At the r²SCAN level, intermetallic MgPt₂Ga (P4/mmm, tetragonal) shows an enthalpy of formation of -0.81 eV per atom.
According to r2SCAN+U+rVV10, Rb₃Co₂Br₈ (rubidium cobalt bromide) (R3̄m, rhombohedral) has an enthalpy of formation of -1.20 eV per atom.
At the r2SCAN+rVV10 level, TaTe3 (Cmcm) shows an enthalpy of formation of -0.33 eV per atom.
According to r²SCAN, intermetallic Mg₃ZrNi₈ (R3m, rhombohedral) has an enthalpy of formation of -0.27 eV per atom.
At the r²SCAN level, Mn₂Co₆C (manganese cobalt carbide) (Fm3̄m, cubic) shows an enthalpy of formation of 0.08 eV per atom.
At the r²SCAN level, FrSbP₂O₈ (P3̄, trigonal) shows an enthalpy of formation of -2.17 eV per atom.
At the r2SCAN+U level, Li₃NpO₄ (lithium neptunium oxide) (I4/mmm, tetragonal) shows an enthalpy of formation of -2.70 eV per atom.
At the r²SCAN level, Ta₂CaLiO₆F (Imma, orthorhombic) shows an enthalpy of formation of -3.23 eV per atom.
At the r²SCAN level, intermetallic Ca₈MgCu₂ (C2/m, monoclinic) shows an enthalpy of formation of 0.00 eV per atom.
According to r²SCAN, Mg2ZnAs2 (Ibam) has an enthalpy of formation of -0.53 eV per atom.
According to r²SCAN, intermetallic Ti₃Ru₄Al (R3̄m, rhombohedral) has an enthalpy of formation of -0.86 eV per atom.
At the r2SCAN+rVV10 level, Pt2IrTe6 (C2/m) shows an enthalpy of formation of -0.36 eV per atom.
At the r²SCAN level, intermetallic ScMgGa₂ (Cmcm, orthorhombic) shows an enthalpy of formation of -0.45 eV per atom.
At the r²SCAN level, Sc2RhIn8 (P4/mmm) shows an enthalpy of formation of -0.44 eV per atom.
According to r2SCAN+rVV10, AgGe3Te4 (Imm2) has an enthalpy of formation of -0.04 eV per atom.
According to r2SCAN+rVV10, orthorhombic MoTe₂ has an enthalpy of formation of -0.29 eV per atom. Measurements on MoTe2 (P21/m) find a formation enthalpy of -84 kJ/mol, or -0.2902 eV/atom (powder, 298.15 K, quoted from O'Hare and Hope).
At the r²SCAN level, intermetallic Zr₃PtGa₃ (C2/m, monoclinic) shows an enthalpy of formation of -0.83 eV per atom.
According to r2SCAN+rVV10, RbTcH2Br8 (C2/m) has an enthalpy of formation of -0.64 eV per atom.
At the r²SCAN level, intermetallic Ta₃Cr₈In (P3m1, trigonal) shows an enthalpy of formation of 0.16 eV per atom.
At the r²SCAN level, Ta₂SiH (I4/mcm, tetragonal) shows an enthalpy of formation of -0.50 eV per atom.
At the r2SCAN+rVV10 level, CsAsSe₂ (P2₁/c, monoclinic) shows an enthalpy of formation of -0.76 eV per atom.
According to r2SCAN+U, Na₂V₃O₇ (sodium vanadium oxide) (P3̄, trigonal) has an enthalpy of formation of -2.43 eV per atom.
According to r²SCAN, TlBa3RhO6 (R-3c) has an enthalpy of formation of -2.10 eV per atom.
According to r2SCAN+rVV10, RbCu2ZrCl8 (P-1) has an enthalpy of formation of -1.60 eV per atom.